Simulation summary

| Compound | Symmetry | System | experimental value | Method | Remark | Result |
|---|---|---|---|---|---|---|
| AgCoO2 | P4/mmm | at 8 GPa | - | SevenNet-0 (machine-learned potential) | not the ground state; doubtful: it relaxed to a cell whose proportions differ from the given one's by over 8% | average volume per atom 10.8 Å³ per atom |
| sodium iodide | Fm-3m | - | electronic permittivity = 2.91 (rock-salt, square of optical refractive index), refractive index = 1.85 (298 K, Tl-activated) | DFT-PBEsol | - | average high-frequency dielectric constant 3.485; directionally averaged long-wavelength refractive index 1.867; birefringence (ne − no) 0.000 |
| wurtzite SiGe | - | ε_[1-100] = -0.75%, uniaxial | - | GFN1-xTB (tight binding) | - | lowest optical-branch frequency at the BZ center (negative for an imaginary mode) 62.25 cm⁻¹ |
| Ge5C | I-4m2 | - | - | DFT (LDA) | - | average volume per atom 18.4 Å³ per atom |
| BaAlBO₃F₂ | P-62c | ε_[0001] = +1.5%, uniaxial | - | PET-OMAD-S+D3(BJ) (machine-learned potential) | - | strain energy 0.644 meV per atom; longitudinal stress in uniaxial tension (+) or compression (−) 1.180 GPa |
| Zr₃Si₃N₈ | P-6 | - | - | HSE06@PBE | - | calculated band-gap energy 3.31 eV |
| burnt lime | - | (001) biaxial strain, ε = +3% | unstrained CaO (Fm-3m): highest zone-centre phonon = 295 cm⁻¹ (infrared dielectric response) | DFT-PBE | without LO-TO splitting | highest optical phonon frequency at Γ 301 cm⁻¹ |
| InTe | P-6m2 | - | InTe (I4/mcm): band gap = 0.22 eV (polycrystal, optical absorption) | DFT (LDA) | - | calculated band-gap energy 0.18 eV |
| Fe₄GeSi₃ | R3 | - | - | PET-OMat-S (machine-learned potential) | - | average volume per atom 11.4 Å³ per atom |
| 1T-NbSe2 | P-3m1 | -0.5% biaxial strain in the (0001) plane | - | GFN1-xTB (tight binding) | - | mean density of states in a window of roughly ±0.2 eV centred on EF 1.193 states/eV per atom; Fermi-surface average of vF 2.123 10⁵ m/s; strain energy 0.138 meV per atom; direction-averaged in-plane stress σip (positive for tension) -0.482 GPa |
| vacancy-ordered double perovskite rubidium hexachlorostannate(IV) | - | ε_[110] = +1.5%, uniaxial | - | AM05 | - | strain energy 0.268 meV per atom; longitudinal stress in uniaxial tension (+) or compression (−) 0.189 GPa |
| Ca₃SnSe₄ | Pmmm | - | - | DFT-PBEsol | - | calculated band-gap energy 1.10 eV |
| Ti₃MoRuCo | P4mm | (001) biaxial strain, ε = +0.5% | - | DFT-PBE | - | net spin moment 0.05 μB/atom |
| SnSi7C8 | Cm | - | - | PBE0@PBE | - | calculated direct band gap 3.249 eV |
| Pb₃HfZr₂S₉ | P3m1 | - | - | r²SCAN+rVV10 | - | hole conductivity effective mass (directional harmonic mean) 0.773 m_e |
| MoSnS₄ | Cmmm | - | - | MACE-MPA-0 (machine-learned potential) | without LO-TO splitting | highest optical phonon frequency at Γ 331 cm⁻¹ |